Calculated properties

formula & space group & case & lab value & functional & remark & result \\
\hline
triclinic ScAg₅O₉ & No. 1 & dopants far apart & - & optB88-vdW & doubtful: it includes the strain energy of another functional's geometry & interaction energy of the pair (negative for attraction) -0.126 eV \\
tetragonal CuInTe₂ & No. 122 & Sb_{Te}, 1 out of 16 & undoped CuInTe2 (I-42d): band gap = 0.95 eV & r2SCAN+D3(BJ)-ATM & - & calculated widest gap near the Fermi level 0.411 eV; calculated gap between filled and empty levels 0.000 eV \\